Task: estimate the r²SCAN result for the Co3RhRu2 (11-20) surface (space group #156) (slab thickness = 3.9 Å) (remark: doubtful).
Answer: WF 4.41 eV

Q: What does GGA-PBEsol give for a neutral Al interstitial in HfPt5Al (space group P4/mmm) (28-atom cell)?
A: The density of states N(E) averaged over approximately EF ± 0.4 eV is 0.137 states/eV per atom.

Task: estimate the HSE03 result for ScRhCuSi2 (space group I-4m2).
Answer: density of states N(E) averaged over approximately EF ± 0.4 eV 0.476 states/eV per atom

Task: estimate the GGA-PBEsol result for CHf6N6Zr (space group #8).
Answer: density of states N(E) averaged over approximately EF ± 0.4 eV 0.272 states/eV per atom

Task: estimate the PBE0@PBE result for the hexagonal CdTe (10-10) surface (slab thickness = 15.8 Å).
Answer: theoretical minimum direct band gap 2.464 eV
Measurements on CdTe (wurtzite, P63mc) find a band gap of 1.53 eV (nanostructure, micro-photoluminescence).

Task: estimate the PET-OMAD-S+D3(BJ) (machine-learned potential) result for In4SSe2Te (space group #6).
Answer: volume per atom 28.3 Å³ per atom

Q: What does r²SCAN give for AlCrMgO4 spinel (space group #74)?
A: The magnetic moment is 0.43 μB/atom.

Task: estimate the HSE result for Li2CoGeS4 (space group Pc).
Answer: theoretical largest eigenvalue gap in the neighborhood of the Fermi level 2.994 eV, theoretical energy gap between occupied and unoccupied states 2.994 eV and maximum spin magnetic moment on a single atom 2.585 μ_B

Q: What does SCAN+rVV10 give for a neutral Sn-on-Ge antisite (Sn_Ge) (site 1 of 3) in Ge4O9Sn (space group #5) (28-atom supercell, referenced to the pure elements) (remark: doubtful: it includes the strain energy of another functional's geometry)?
A: The formation energy E_f is 0.38 eV.

Task: estimate the GGA-PBEsol result for a neutral Se monovacancy (V_Se) (4-fold site) in a sheet of AgBSe2 (32-atom supercell, referenced to the pure elements).
Answer: formation energy E_f 1.96 eV

Task: estimate the HSE result for the Co2Ti2Y (100) surface (space group #139) (slab thickness = 8.2 Å).
Answer: WF 3.63 eV

Task: estimate the PET-OMat-S (machine-learned potential) result for rhombohedral Sb.
Answer: Hill shear modulus 19.62 GPa, isotropic Young's modulus in the Voigt–Reuss–Hill (VRH) scheme 50.35 GPa, c11 79.63 GPa, c12 29.89 GPa, c13 26.83 GPa and c33 41.48 GPa
As measured, it has a shear modulus of 19 GPa, a Young's modulus of 77.9 GPa (as-cast), a C11 of 101 GPa (α-As type), a C12 of 34.5 GPa (single crystal, 295 K), a C13 of 29.2 GPa (single crystal, 295 K) and a C33 of 44.5 GPa (single crystal, 298 K).

Task: estimate the HSE result for C4Ge3Si (space group #8).
Answer: volume per atom 11.4 Å³ per atom

Q: What does r2SCAN+rVV10 give for substitutional Ge on the S site (Ge_S) (site 3 of 3) in PdS6Ta2 (space group #12) (substituted fraction x = 1/18)?
A: The density of states N(E) averaged over approximately EF ± 0.4 eV is 0.220 states/eV per atom.

Task: estimate the GGA-PBEsol result for a neutral H monovacancy (V_H) in a sheet of H2LiN (48 atoms per supercell).
Answer: ionisation energy 4.33 eV

Task: estimate the rev-vdW-DF2 result for substitutional Al on the Ge site (Al_Ge) (site 1 of 3) in Ge4Ni3PdSr2 (space group #21) (substituted fraction x = 1/12).
Answer: density of states N(E) averaged over approximately EF ± 0.4 eV 0.597 states/eV per atom